First-principles data

formula; symmetry; theory; remark; result; expt.
lizardite Mg₃Si₂O₅(OH)₄; No. 185; HSE; -; calculated minimum direct band gap 6.28 eV; -
monoclinic SrTiGeO₅; No. 14; HSE; -; calculated minimum direct band gap 4.72 eV; -
monoclinic PdAsP; No. 9; HSE; -; calculated minimum direct band gap 1.23 eV; -
rhombohedral CrSiTe₃; No. 148; HSE; -; calculated minimum direct band gap 1.28 eV; smallest direct gap = 1.2 eV
monoclinic Ge₂Se₃Cl₂; No. 8; r²SCAN; -; calculated minimum direct band gap 1.24 eV; -
tetragonal TlLaMo₂O₈; No. 126; HSE; -; calculated minimum direct band gap 4.69 eV; -
orthorhombic K(NH₃)₂NH₂; No. 20; HSE; -; calculated minimum direct band gap 4.04 eV; -
Na2AgInF6; R3; HSE; -; "calculated minimum direct band gap 4.63 eV; D_calc 4.34 g/cc; E_hull (compound itself excluded from the hull) 3 meV/atom"; -
tetragonal BaB₂C₂; No. 140; HSE; -; calculated minimum direct band gap 0.88 eV; -
Hg2Te2SO8; C2/c; HSE; -; "calculated minimum direct band gap 4.17 eV; bandgap calculated with spin–orbit coupling (SOC) 4.15 eV; D_calc 4.97 g/cc; E_hull (compound itself excluded from the hull) 46 meV/atom"; -
tetragonal Sr₂PmAlO₅; No. 99; HSE; 4f levels left out; calculated minimum direct band gap 4.93 eV; -
Rh2O3(II)-type Ga₂O₃; -; HSE; -; calculated minimum direct band gap 4.46 eV; Ga2O3 (β, C2/m): smallest direct gap = 4.9 eV (ARPES)